crystal & space group & method & result & experimental value \\
\hline
YRuGa3 & Pm-3m & r²SCAN & theoretical density 7.62 g cm⁻³; energy relative to competing phases 11 meV/atom; cohesive energy per atom 4.42 eV per atom; density of states at the Fermi energy 0.34 per eV per atom & - \\
Hg2Ge2AsP3 & C2 & r²SCAN & theoretical density 6.42 g cm⁻³; energy relative to competing phases 22 meV/atom; cohesive energy per atom 2.71 eV per atom & - \\
Pb3O4 & P42/mbc & r²SCAN & theoretical density 8.67 g cm⁻³; energy relative to competing phases -26 meV/atom; cohesive energy per atom 4.00 eV per atom & density 9.1 g/cm³ (298 K), cohesive energy 3.3927 eV per atom (tetragonal, 0 K) \\
In4SnS4 & Pa-3, cubic & r²SCAN & theoretical density 4.75 g cm⁻³; energy relative to competing phases -30 meV/atom; cohesive energy per atom 3.40 eV per atom & In4SnS4 (cubic): density 4.981 g/cm³ (calculated from X-ray cell) \\
Ca7Zr4VO16 & Cm & r²SCAN & theoretical density 4.35 g cm⁻³; energy relative to competing phases 52 meV/atom; cohesive energy per atom 6.49 eV per atom & - \\
Ni6ZnGa8 & R-3, rhombohedral & r²SCAN & theoretical density 7.96 g cm⁻³; energy relative to competing phases 4 meV/atom; cohesive energy per atom 3.88 eV per atom; density of states at the Fermi energy 0.27 per eV per atom & - \\
BiSc6S3 & P21/m, monoclinic & r²SCAN & theoretical density 4.56 g cm⁻³; energy relative to competing phases 83 meV/atom; cohesive energy per atom 4.92 eV per atom; density of states at the Fermi energy 0.60 per eV per atom & - \\
Sc2PTe & R-3m, rhombohedral & r2SCAN+rVV10 & theoretical density 4.76 g cm⁻³; cohesive energy per atom 5.22 eV per atom; density of states at the Fermi energy 0.437 per eV per atom & - \\
t-barium tin tetrafluoride & - & r2SCAN+rVV10 & theoretical density 5.49 g cm⁻³; energy relative to competing phases -40 meV/atom; cohesive energy per atom 4.93 eV per atom & density 5.15 g/cm³ (tetragonal, X-ray density) \\
Sc2MgO & R-3m, rhombohedral & r²SCAN & theoretical density 3.13 g cm⁻³; energy relative to competing phases 60 meV/atom; cohesive energy per atom 4.73 eV per atom; density of states at the Fermi energy 0.63 per eV per atom & - \\
sodium orthothioborate & C2/c, monoclinic & r2SCAN+rVV10 & theoretical density 2.09 g cm⁻³; energy relative to competing phases -67 meV/atom; cohesive energy per atom 3.83 eV per atom & - \\
Cs16Ag8Sc7SbBr48 & Fm-3m, cubic & HSEsol & theoretical density 4.63 g cm⁻³; energy relative to competing phases 4 meV/atom & - \\
NaLiMn2Fe4(PO4)6 & P1, triclinic & r2SCAN+U & theoretical density 3.55 g cm⁻³; energy relative to competing phases 8 meV/atom & - \\
Ga3TeS3 & I-43m, cubic & r²SCAN & theoretical density 5.04 g cm⁻³; energy relative to competing phases 238 meV/atom; cohesive energy per atom 3.29 eV per atom; density of states at the Fermi energy 0.25 per eV per atom & - \\
Ba3Pt7B2 & R-3m, rhombohedral & r²SCAN & theoretical density 13.44 g cm⁻³; energy relative to competing phases -6 meV/atom; cohesive energy per atom 5.60 eV per atom; density of states at the Fermi energy 0.21 per eV per atom & - \\
HfTi2Ge & Cmcm & r2SCAN+rVV10 & theoretical density 8.22 g cm⁻³; energy relative to competing phases -1 meV/atom; cohesive energy per atom 5.73 eV per atom; density of states at the Fermi energy 0.68 per eV per atom & - \\
cubic Sc2O3 & Ia-3 & r²SCAN & theoretical density 3.86 g cm⁻³; energy relative to competing phases -895 meV/atom; cohesive energy per atom 7.16 eV per atom & density 3.8 g/cm³, cohesive energy 7.03 eV per atom (with the zero-point motion left in, extrapolated to 0 K, from enthalpies of formation and atomisation) \\
Cu2InGaTe4 & I-4, tetragonal & r²SCAN & theoretical density 5.93 g cm⁻³; energy relative to competing phases 4 meV/atom; cohesive energy per atom 3.11 eV per atom & - \\
Ti4TaC4 & C2/m, monoclinic & r²SCAN & theoretical density 6.74 g cm⁻³; energy relative to competing phases 0 meV/atom; cohesive energy per atom 7.30 eV per atom; density of states at the Fermi energy 0.31 per eV per atom & - \\
BaBiBS4 & C2/m, monoclinic & r2SCAN+rVV10 & theoretical density 4.67 g cm⁻³; energy relative to competing phases 1 meV/atom; cohesive energy per atom 4.44 eV per atom & - \\
SnGeO4 & Cmmm, orthorhombic & r²SCAN & theoretical density 6.62 g cm⁻³; energy relative to competing phases 51 meV/atom; cohesive energy per atom 4.88 eV per atom & - \\
K2Pd2Ge & R-3m & r2SCAN+rVV10 & theoretical density 3.67 g cm⁻³; energy relative to competing phases 57 meV/atom; cohesive energy per atom 3.23 eV per atom & - \\
CoIn11Mo12O48 & Cm, monoclinic & r2SCAN+U & theoretical density 6.23 g cm⁻³; energy relative to competing phases 17 meV/atom & - \\
BaCu2GeS4 & P3121 & r2SCAN+rVV10 & theoretical density 4.58 g cm⁻³; energy relative to competing phases -1 meV/atom; cohesive energy per atom 4.32 eV per atom & BaCu2GeS4 (trigonal): density 4.32 g/cm³ (directly measured, not X-ray) \\
Ag2MgGeSe4 & Pc, monoclinic & r2SCAN+rVV10 & theoretical density 5.13 g cm⁻³; energy relative to competing phases 27 meV/atom; cohesive energy per atom 3.40 eV per atom & - \\
W3TeO12 & P1, triclinic & r2SCAN+rVV10 & theoretical density 7.39 g cm⁻³; energy relative to competing phases 13 meV/atom; cohesive energy per atom 5.86 eV per atom & - \\
C49-titanium disilicide & - & r2SCAN+rVV10 & theoretical density 4.09 g cm⁻³; energy relative to competing phases -31 meV/atom; cohesive energy per atom 5.43 eV per atom; density of states at the Fermi energy 0.24 per eV per atom & density 3.9 g/cm³ (C49) \\
CaCo2O4 & I41/a, tetragonal & r2SCAN+U & theoretical density 4.76 g cm⁻³; energy relative to competing phases 103 meV/atom & - \\
BGGSe & P1, triclinic & r2SCAN+rVV10 & theoretical density 5.15 g cm⁻³; energy relative to competing phases -6 meV/atom; cohesive energy per atom 3.84 eV per atom & BaGa2GeSe6 (trigonal, R3): density 5.201 g/cm³ (X-ray density) \\
Mn2VGe & Fm-3m, cubic & r²SCAN & theoretical density 6.98 g cm⁻³; energy relative to competing phases 0 meV/atom; cohesive energy per atom 4.00 eV per atom; density of states at the Fermi energy 0.25 per eV per atom & - \\
CaNi5 & P6/mmm, hexagonal & r²SCAN & theoretical density 6.90 g cm⁻³; energy relative to competing phases 1 meV/atom; cohesive energy per atom 4.30 eV per atom; density of states at the Fermi energy 0.87 per eV per atom & density 6.61 g/cm³ (CaCu5 type, calculated from lattice parameters) \\
PbTi2SnO6 & P4mm & r²SCAN & theoretical density 6.43 g cm⁻³; energy relative to competing phases 52 meV/atom; cohesive energy per atom 5.76 eV per atom & - \\